First-principles data

At the DFT-r2SCAN level, YFe2Ga (Pmma) shows a bulk modulus of 89 GPa.
At the DFT-r2SCAN level, Sc4NiCu2Al (R-3m) shows a bulk modulus of 96 GPa.
According to DFT-r2SCAN, YB2C2 (P4/mbm) has a bulk modulus of 185 GPa. In the lab, it shows a bulk modulus of 116 GPa (polycrystal).
At the DFT-r2SCAN level, Y6ZnIn2 (P-62m) shows a bulk modulus of 56 GPa.
According to DFT-r2SCAN, PrEr3S6 (P21/m) has a bulk modulus of 80 GPa.
According to DFT-r2SCAN, V5S6 (P-31c) has a bulk modulus of 91 GPa.
At the DFT-r2SCAN level, ScTa4S8 (P63/mmc) shows a bulk modulus of 86 GPa.
At the r2SCAN+rVV10 level, 1T-Ta2CS2 (P-3m1) shows a bulk modulus of 78 GPa.